formula	space group	functional	remark	magnetic moment [μB per atom]	measured
K2Cu4S3	P6_3/mcm	r2SCAN+rVV10	-	0.00	-
Ba2FeReO6	I4/mmm	r2SCAN+U	-	0.30	saturation moment per atom = 0.3 μB (high-field magnetization)
Fe3NiBeSi3	R3	r2SCAN	-	0.52	-
LaYAl2O6	R32	HSE06	-	0.00	-
B2 NiAl	Pm-3m	r2SCAN	-	0.00	-
LaTa8N	I4mm	r2SCAN	-	0.00	-
MgNbSn	P4/nmm	PBE	-	0.00	-
KBa4Bi3O	I4/mcm	HSE06	-	0.00	-
Hf3NiN	Cmcm	r2SCAN+rVV10	-	0.00	-
RaSrTi2O6	Cmc2_1	r2SCAN	-	0.00	-
NaGeB3	R-3m	r2SCAN	-	0.00	-
Ni-lizardite (Ni3Si2O5(OH)4)	-	r2SCAN+U+rVV10	the magnetic order is undecided	0.33	-